Simulation summary

GGA-PBEsol predicts that B3 ZnO has a transverse wave speed c_T in a polycrystalline solid of 2.633 km/s and a Debye temperature from elastic constants of 388.0 K. Experiment gives ZnO (P63mc) a transverse speed of sound of 2.84 km/s (Voigt-Reuss-Hill average of measured elastic constants). Experiment gives ZnO (wurtzite, P63mc) a Debye temperature of 416 K (extrapolated to 0 K).
DFT-LDA predicts that hcp Na has a transverse wave speed c_T in a polycrystalline solid of 1.706 km/s and a Debye temperature from elastic constants of 177.0 K. Experiment gives it a Debye temperature of 159 K (hcp, calorimetric). Experiment gives Na (Im-3m) a transverse speed of sound of 1620 m/s, or 1.62 km/s.
PET-OMAD-S (machine-learned potential) predicts that Sc4Ag3Rh [Im-3m] has a transverse wave speed c_T in a polycrystalline solid of 2.351 km/s and a Debye temperature from elastic constants of 297.4 K.
GGA-PBEsol gives rhombohedral Al₄C₃ (+2.4% axial strain in the [0001] direction) a transverse wave speed c_T in a polycrystalline solid of 6.143 km/s and a Debye temperature from elastic constants of 890.8 K.
PET-OMAD-S (machine-learned potential) gives Ru₃Pd [Pm-3m, #221] a transverse wave speed c_T in a polycrystalline solid of 3.670 km/s and a Debye temperature from elastic constants of 508.6 K.
PET-OMAD-S (machine-learned potential) predicts that Hf₄SiGe₃S₄ [I-42m, #121] has a transverse wave speed c_T in a polycrystalline solid of 2.914 km/s and a Debye temperature from elastic constants of 376.9 K.
GGA-PBEsol gives ordered Sr₀.₅Ca₀.₅ [P4/mmm, #123] a transverse wave speed c_T in a polycrystalline solid of 1.721 km/s and a Debye temperature from elastic constants of 159.6 K.
GGA-PBEsol gives BeSO4 [I-4] (-1% biaxial strain in the (001) plane) a transverse wave speed c_T in a polycrystalline solid of 3.688 km/s and a Debye temperature from elastic constants of 530.4 K.